Calculated properties

Task: estimate the PET-OMat-S (machine-learned potential) result for La2AsSe (space group P4/mmm) (remark: without LO-TO splitting).
Answer: top zone-centre optical mode 170 cm⁻¹

Q: What does PBEsol give for MoP (space group P-6m2) (+4.5% shear strain between [0001] and [11-20]) (remark: without LO-TO splitting)?
A: The top zone-centre optical mode is 451 cm⁻¹.
Experimentally, unstrained MoP (P-6m2) has a highest zone-centre phonon of 409 cm⁻¹ (single crystal, Raman at room temperature).

Q: What does HSE06 give for NiAs-type aluminium phosphide (pressure: 2 GPa) (remark: without LO-TO splitting)?
A: The top zone-centre optical mode is 471 cm⁻¹.

Task: estimate the r2SCAN result for Ga5N2As3 (space group R3m) (remark: without LO-TO splitting).
Answer: top zone-centre optical mode 622 cm⁻¹

Task: estimate the LDA result for SnPbSi2S6 (space group P312) (remark: without LO-TO splitting).
Answer: top zone-centre optical mode 556 cm⁻¹

Q: What does LDA give for wurtzite CdO (space group P63mc) (+1.5% biaxial strain in the (10-10) plane) (remark: without LO-TO splitting)?
A: The top zone-centre optical mode is 454 cm⁻¹.
When unstrained CdO (rocksalt, Fm-3m) is measured, the highest zone-centre phonon is 262 cm⁻¹ (infrared measurements).

Q: What does HSE03 give for antiperovskite Mn4N (space group Pm-3m) (remark: without LO-TO splitting)?
A: The top zone-centre optical mode is 550 cm⁻¹.

Task: estimate the PET-MAD-S 1.6 (machine-learned potential) result for Ra₂YMoO₆ (space group Fm3̄m, #225) (remark: without LO-TO splitting).
Answer: top zone-centre optical mode 657 cm⁻¹

Q: What does LDA give for hcp cadmium metal (space group P6₃/mmc, #194) (remark: doubtful: it relaxed to a cell whose proportions differ from the given one's by over 8%; without LO-TO splitting)?
A: The top zone-centre optical mode is 122 cm⁻¹.

Task: estimate the optB88-vdW result for sulphur (S) (space group Cmcm, #63) (remark: without LO-TO splitting).
Answer: top zone-centre optical mode 691 cm⁻¹
In experiments on S (Fddd), the highest zone-centre phonon is 477 cm⁻¹ (the highest of the modes with A_g symmetry, below 20 K, by vibrational spectroscopy).

Q: What does PBEsol give for ordered PbS₀.₅Se₀.₅ (space group C2/m, #12) (-3% (001) biaxial strain, out-of-plane dimension fixed) (remark: without LO-TO splitting)?
A: The top zone-centre optical mode is 231 cm⁻¹.

Task: estimate the r2SCAN result for Sr2MnSnO6 (space group I4/m) (+1.2% biaxial strain in the (001) plane) (remark: without LO-TO splitting).
Answer: top zone-centre optical mode 776 cm⁻¹

Q: What does r2SCAN give for GaSiP (space group R3m, #160) (remark: without LO-TO splitting)?
A: The top zone-centre optical mode is 509 cm⁻¹.

Q: What does sX-LDA give for lead(IV) chloride (PbCl₄) (space group I4̄2m, #121) (pressure: 3 GPa) (remark: without LO-TO splitting)?
A: The top zone-centre optical mode is 363 cm⁻¹.

Q: What does r2SCAN+D3(BJ) give for Zr₂TiSSe₅ (space group Cm, #8) (pressure: 1 GPa) (remark: without LO-TO splitting)?
A: The top zone-centre optical mode is 321 cm⁻¹.

Task: estimate the r2SCAN result for NaAl2S3I (space group Cm) (-0.75% biaxial strain in the (001) plane) (remark: without LO-TO splitting).
Answer: top zone-centre optical mode 489 cm⁻¹